We ran r²SCAN on MnPd7 (space group P-6m2) and found that its largest atomic magnetic moment is 4.25 μ_B, its μ$_{0M}$ is 0.63 T, its magnitude of the spin polarization at the Fermi level is 70 % and its lowest energy among non-FM spin configurations, referenced to FM is 42.3 meV per magnetic atom. We ran r²SCAN on LuCoH3 (space group Cmcm) and found that its largest atomic magnetic moment is 0.98 μ_B, its μ$_{0M}$ is 0.00 T and its lowest energy among non-FM spin configurations, referenced to FM is -108 meV per magnetic atom. We ran r²SCAN on Ta$_{4}$CrSi$_{3}$ (tantalum chromium silicide) (space group I4/mcm) and found that its largest atomic magnetic moment is 1.95 μ_B, its μ$_{0M}$ is 0.00 T, its magnitude of the spin polarization at the Fermi level is 0.00 % and its lowest energy among non-FM spin configurations, referenced to FM is -31 meV per magnetic atom. When Co7As (space group Fm-3m) is calculated with r²SCAN, the largest atomic magnetic moment is 1.90 μ_B, the μ$_{0M}$ is 1.56 T, the magnitude of the spin polarization at the Fermi level is 56 % and the lowest energy among non-FM spin configurations, referenced to FM is 81 meV per magnetic atom. We ran r2SCAN+U on SrNi7Co6O18 (space group P-1) and found that its largest atomic magnetic moment is 1.68 μ_B, its μ$_{0M}$ is 0.00 T and its lowest energy among non-FM spin configurations, referenced to FM is -33 meV per magnetic atom. When Sr3Ti2TaO9 (space group P-3c1) is calculated with r²SCAN (remark: the magnetic order is undecided), the largest atomic magnetic moment is 0.21 μ_B, the μ$_{0M}$ is 0.00 T, the magnitude of the spin polarization at the Fermi level is 0.00 % and the lowest energy among non-FM spin configurations, referenced to FM is -5 meV per magnetic atom. When Sr$_{2}$NiO$_{4}$ (strontium nickel oxide) (space group Fd-3m) is calculated with r²SCAN, the largest atomic magnetic moment is 2.03 μ_B, the μ$_{0M}$ is 0.44 T, the magnitude of the spin polarization at the Fermi level is 100 % and the lowest energy among non-FM spin configurations, referenced to FM is 7 meV per magnetic atom. We ran r²SCAN on Cs5Rb4AuO (space group Cmcm) (remark: the magnetic order is undecided) and found that its largest atomic magnetic moment is 0.05 μ_B, its μ$_{0M}$ is 0.00 T and its magnitude of the spin polarization at the Fermi level is 9 %. Measurements on Co0.5Mn0.5B (alloy, Pnma) find a saturation moment per atom of 0.4245 μB (VSM). When MnCoB$_{2}$ (manganese cobalt boride) (space group Pmc2$_{1}$) is calculated with r²SCAN, the largest atomic magnetic moment is 2.19 μ_B, the μ$_{0M}$ is 0.84 T, the magnitude of the spin polarization at the Fermi level is 49 % and the lowest energy among non-FM spin configurations, referenced to FM is 48 meV per magnetic atom. We ran r2SCAN+U on NiCl$_{2}$O$_{8}$ (space group Pa-3) and found that its largest atomic magnetic moment is 1.75 μ_B, its μ$_{0M}$ is 0.00 T and its lowest energy among non-FM spin configurations, referenced to FM is -11 meV per magnetic atom. When MoSi$_{12}$As$_{6}$ (space group R-3) is calculated with r²SCAN, the largest atomic magnetic moment is 3.10 μ_B, the μ$_{0M}$ is 0.00 T, the magnitude of the spin polarization at the Fermi level is 0.00 % and the lowest energy among non-FM spin configurations, referenced to FM is -41 meV per magnetic atom. We ran r2SCAN+U on CrRhF$_{6}$ (chromium rhodium fluoride) (space group R-3) and found that its largest atomic magnetic moment is 2.41 μ_B, its μ$_{0M}$ is 0.38 T and its lowest energy among non-FM spin configurations, referenced to FM is 2 meV per magnetic atom. When NiMn$_{4}$N$_{5}$ (nickel manganese nitride) (space group R-3m) is calculated with r²SCAN, the largest atomic magnetic moment is 3.35 μ_B, the μ$_{0M}$ is 0.00 T, the magnitude of the spin polarization at the Fermi level is 0.00 % and the lowest energy among non-FM spin configurations, referenced to FM is -99.2 meV per magnetic atom. We ran r2SCAN+D4 on Nb$_{3}$I$_{8}$ (niobium iodide) (space group P3m1) and found that its largest atomic magnetic moment is 0.20 μ_B, its μ$_{0M}$ is 0.00 T and its lowest energy among non-FM spin configurations, referenced to FM is -3 meV per magnetic atom. We ran r2SCAN+U+rVV10 on V2O3F2 (space group C2/m) (remark: the magnetic order is undecided) and found that its largest atomic magnetic moment is 0.80 μ_B, its μ$_{0M}$ is 0.30 T and its lowest energy among non-FM spin configurations, referenced to FM is 0.0 meV per magnetic atom. We ran r²SCAN on InNb2O6 (space group P42/mnm) (remark: the magnetic order is undecided) and found that its largest atomic magnetic moment is 0.23 μ_B, its μ$_{0M}$ is 0.11 T, its magnitude of the spin polarization at the Fermi level is 51 % and its lowest energy among non-FM spin configurations, referenced to FM is 0.0 meV per magnetic atom.